DFT results

DFT-r2SCAN run on intermetallic Ca3Mg2In2(0 0 1) slab (Immm, orthorhombic), 10.5 Å film finished: mean NN distance = 3.122 Å, slab thickness between the outermost nuclei = 8.296 Å, shortest interatomic distance = 2.938 Å
DFT-PBEsol run on Ag3SbSe3 (R-3, rhombohedral), neutral Se antisite on the Sb site, 28-atom cell, from the pure elements finished: formation energy = 1.54 eV
DFT-PBEsol run on Sr2CdTeO6 (C2/m, monoclinic) finished: Voigt–Reuss–Hill shear modulus = 35.02 GPa, Young's modulus E in the Hill approximation = 95.96 GPa, Hill-averaged Poisson ratio = 0.370, speed of sound (longitudinal, polycrystalline) = 5.232 km s⁻¹, S-wave velocity of the polycrystalline material = 2.376 km s⁻¹
HISS run on SrAgTeF(1 0 0) slab (P4/nmm, tetragonal), 10.7 Å film finished: EA = 2.28 eV
N12 run on intermetallic Ta8Co(1 1 0) slab (I4/mmm, tetragonal), 6.8 Å film (remark: doubtful: it includes the strain energy of another functional's geometry) finished: E_surf = 2.90 J/m2
MACE-MPA-0 (machine-learned potential) run on Sc6PTe3Se2 (C2/m, monoclinic), neutral Te vacancy (site 1 of 2), 36-atom cell, from the pure elements finished: formation energy = 3.23 eV
rVV10 run on Bi2SSe2 (R3m) finished: volume = 28.9 A^3/atom
DFT-r2SCAN run on zirconium gold carbide Zr2AuC (P63/mmc, hexagonal), Si dopant on a C site, 1 in 8 finished: a-axis length = 3.405 Å, c-axis length = 13.91 Å, doped-site bond distance d_avg, averaged over the 6 nearest neighbours = 2.520 Å, volume change per atom = 2.732 %
vdW-DF run on intermetallic ScZr2Zn3(1 0 1) slab (P4/mmm, tetragonal), 12.4 Å film finished: density of states within about 0.2 eV of the Fermi energy = 0.909 states/eV per atom
PET-OMat-S (machine-learned potential) run on Hg2Zn3S5 (Imm2) (remark: without LO-TO splitting) finished: highest-frequency Γ mode without LO–TO splitting = 306 cm^-1
SG4 run on c-TiS2 finished: volume = 18.4 A^3/atom; vs experimental value: TiS2 (C2/m): volume 39.12 Å³/atom (diffraction)
MACE-MPA-0 (machine-learned potential) run on Zr4Pt4SnGeSi2 (Pm, monoclinic) finished: volume = 20.0 A^3/atom